[vdW-DF-C09] Al3 Ba3 La1 O12 Ta1 (Amm2, #38): N(E) within ~0.4 eV of E_F = 0.273 states/eV per atom
[HSE06@PBE] CuAu-ordered Ga2PAs (P-4m2), +0.8% biaxial strain in the (001) plane: theoretical band gap E_g = 1.47 eV; vs experiment: unstrained Ga2PAs (alloy, F-43m): band gap = 2.0 eV (300 K)
[MACE-MPA-0 (machine-learned potential)] alpha-germanium monotelluride (remark: without LO-TO splitting): highest optical phonon frequency at Γ = 140 cm^-1; vs experiment: highest zone-centre phonon = 122 cm⁻¹ (rhombohedral, A1 mode, Raman)
[WC] Ge2 Ni1 Pd5 Si1 (Pm, #6): N(E) within ~0.2 eV of E_F = 0.246 states/eV per atom